{"compound": "Mo2NiRuP2", "space_group": "P-62m", "method": "r2SCAN", "spin polarization of the current (negative for minority spin) [%]": 0.0}
{"compound": "Rb2GeBr6", "space_group": "P-3m1", "method": "DD-r2SCANH with spin-orbit coupling", "smallest vertical gap relative to the band gap Eg, both from DD-r2SCANH [eV]": 0.06}
{"compound": "K2CuTaSe4", "space_group": "Fddd, No. 70", "method": "HSE06", "calculated Eg [eV]": 2.33}
{"compound": "NaEuSe2", "space_group": "R-3m", "method": "r2SCAN", "remark": "the magnetic order is undecided", "maximum on-site magnetic moment [μB]": 6.42, "μ0M [T]": 0.65, "absolute value of the spin polarization at EF [%]": 100, "lowest energy among non-FM spin configurations, referenced to FM [meV per magnetic atom]": 2}
{"compound": "LuRuB4", "space_group": "P-62m, No. 189", "method": "PBE", "ΔHf [eV per atom]": -0.39}
{"compound": "BaPbLaFeO6", "space_group": "P1", "method": "r2SCAN+U", "ΔHf [eV per atom]": -2.37}
{"compound": "germanium nitride", "space_group": "P-43m, No. 215", "method": "r2SCAN", "magnetic moment per atom [μB/atom]": 0.00}
{"compound": "Sr3Co(CN)3", "space_group": "P6_3/m, No. 176", "method": "r2SCAN", "ΔHf [eV per atom]": -0.73}
{"compound": "Ac2PbSb4", "space_group": "P-4m2, No. 115", "method": "r2SCAN+rVV10", "ΔHf [eV per atom]": -0.82}
{"compound": "LiYTl", "space_group": "P6_3/mmc, No. 194", "method": "r2SCAN", "shear modulus [GPa]": 37.4, "elastic modulus [GPa]": 90}
{"compound": "cobalt oxyhydroxide", "space_group": "Pnnm, No. 58", "method": "r2SCAN", "magnetic moment per atom [μB/atom]": 0.00}
{"compound": "Zr5Ti3Mo2Cu2", "space_group": "P4mm", "method": "r2SCAN", "remark": "the magnetic order is undecided", "magnetic moment per atom [μB/atom]": 0.08}
{"compound": "6H-CaAlSi", "method": "r2SCAN", "ΔHf [eV per atom]": -0.44}
{"compound": "Ho2NiPt7", "space_group": "P4/mmm", "method": "r2SCAN", "remark": "the crystal is unstable", "exothermicity of the O2 uptake reaction [eV per molecule]": 8.60}
{"compound": "lead tungstate", "space_group": "P3_121, No. 152", "method": "PBE", "calculated direct band gap [eV]": 3.72, "experimental value": "PbWO4 (I41/a): optical gap = 3.8 eV (Urbach fit of room-temperature absorption edge)"}
{"compound": "CsIrF4", "space_group": "P4/mbm, No. 127", "method": "HSE06", "calculated direct band gap [eV]": 2.76}